Calculated properties

Task: estimate the GGA-PBE result for ZrCdY2O6 in P2_1/c, #14.
Answer: lattice constant a 9.149 Å, lattice constant b 5.375 Å, lattice constant c 5.753 Å, density 5.606 g/cm³, mean distance to the nearest neighbour 2.158 Å and β of the conventional cell 91.20 °

Task: estimate the GGA-PBE result for Sn2Fe4Nd in I4/mcm, #140.
Answer: formation energy -0.09 eV per atom

Task: estimate the SevenNet-l3i5+D3(BJ) (machine-learned potential) result for Ba2PbSnF8 in P4mm.
Answer: bulk modulus 25 GPa

Q: What does GGA-PBEsol give for Al3GaIn2N6 in Cm, #8 (-1.5% biaxial strain parallel to (001)) (remark: doubtful)?
A: The hole mass (harmonic mean over directions) is 1.315 m_e.

Task: estimate the GGA-PBEsol result for ordered Mo0.5W0.5N in Imm2, #44.
Answer: density of states within about 0.2 eV of the Fermi level 0.527 states/eV per atom and mean Fermi velocity 5.855 10⁵ m/s

Task: estimate the GW (G₀W₀@PBE) result for Al2InP3 in P3m1, #156 (-1% [1-100] uniaxial strain).
Answer: calculated band gap 1.78 eV

Experimentally, ZnSe0.5Te0.5 (alloy, F-43m) has a band gap of 2.12 eV.
Q: What does GW (G₀W₀@PBEsol) give for ordered ZnSe0.5Te0.5 in P3m1, #156?
A: The calculated band gap is 1.29 eV.

Experimentally, unstrained HfO2 (P21/c) has a volume of 11.53 Å³/atom (diffraction).
Task: estimate the revPBE result for tetragonal HfO2 (-3% biaxial strain parallel to (110)).
Answer: volume 11.0 Å³ per atom

Q: What does rigid-ion Morse (force field) give for ordered Sn0.5Si0.5O2 in F-43m, #216?
A: The shear modulus (Hill average) is 23.36 GPa, the Young's modulus (Hill average) is 64.89 GPa, the elastic constant C11 is 113.3 GPa, the elastic constant C12 is 89.59 GPa, the elastic constant C44 is 36.68 GPa and the Poisson's ratio (Hill average) is 0.389.

Q: What does r²SCAN give for CuCo4Ta2Ti3 in P4mm, #99?
A: The net magnetic moment is 0.47 μB per atom.

Q: What does PW91 give for RuZrSi2 in Pmc2_1, #26?
A: The density of states within about 0.2 eV of the Fermi level is 0.472 states/eV per atom.

Task: estimate the GGA-PBE result for double perovskite MoZnBa2O6 (under 4 GPa pressure) (remark: doubtful).
Answer: lowest optical phonon at the zone centre (negative if imaginary) 119.0 cm⁻¹